Simulation summary

| formula | symmetry | system | functional | mean atomic volume [Å³/atom] | expt. |
|---|---|---|---|---|---|
| Sc6CoTe2 | P-62m | - | r2SCAN | 21.7 | - |
| DyH₂ (dysprosium dihydride) | #225 | - | r2SCAN | 11.6 | volume 11.72 Å³/atom (diffraction) |
| Zr₄Mo₇SeO₃₂ | #1 | - | r2SCANh | 12.9 | - |
| Ho₂GeSi | #38 | - | r2SCAN | 21.6 | - |
| CaLaIr₄Ga₄ | #123 | - | r2SCAN | 18.5 | - |
| Sr3GaN3 | P63/m | - | HSEsol | 18.6 | volume 19.25 Å³/atom (235 K, diffraction) |
| ScSF | Pmmn | - | optB86b-vdW | 18.5 | - |
| K₂ZnTe₂ | #72 | - | HSE06 | 36.2 | - |
| Na2PbNiO4 | P2/m | - | r2SCAN | 11.9 | - |
| CuSe | Cmcm | - | r2SCAN+rVV10 | 19.3 | CuSe (P63/mmc): volume 19.31 Å³/atom (diffraction) |
| ZnMnTeO₆ | #149 | - | r2SCAN+U+rVV10 | 10.6 | - |
| Mo₃C₂ | #167 | - | r2SCAN | 11.7 | - |
| FeCoNi₂ | #123 | - | r2SCAN | 10.9 | - |
| FeB (iron monoboride) | #63 | - | r2SCAN | 8.1 | FeB (Pnma): volume 8.23 Å³/atom (300 K, diffraction) |
| Cu16AsP15N32 | I-4 | - | r2SCANh | 9.6 | - |
| CoIr₃ | #123 | - | r2SCAN | 13.4 | - |
| Zn16Te4Se12Cl | R3m | no spin | r2SCAN+rVV10 | 23.9 | - |
| FeNi | #141 | - | r2SCAN | 11.3 | FeNi (P4/mmm): volume 11.49 Å³/atom (diffraction) |
| Hg3Te2Se | Cc | - | r2SCAN+rVV10 | 32.7 | - |
| Nb₃SeS₃ | #176 | - | r2SCAN+D4 | 20.4 | - |
| Sc₂PtSi | #38 | - | r2SCAN | 18.6 | - |
| Ti₂VPd | #225 | - | r2SCAN | 15.4 | - |
| α-ruthenium tetraphosphide | #14 | - | r2SCAN+rVV10 | 15.4 | RuP4 (P-1): volume 15.44 Å³/atom (diffraction) |
| Sc₃Tc | #194 | - | r2SCAN | 19.9 | - |
| Sc₅Se₄S | #87 | - | r2SCAN | 19.9 | - |
| AgAuSe₄ | #11 | - | r2SCAN | 24.3 | - |
| Ti₂V₃C₄ | #12 | - | LDA | 9.8 | - |
| PbMg₂₆Se₂₇ | #225 | - | r2SCANh | 20.8 | - |
| Sc₃Mg₄Al | #99 | - | r2SCAN | 21.9 | - |
| Mg₂SCl₂ | #164 | - | r2SCAN | 20.9 | - |
| CoBe₃ | #225 | - | r2SCAN | 8.2 | - |
| Cu3TaTe4 | P-43m | - | r2SCAN+rVV10 | 26.5 | - |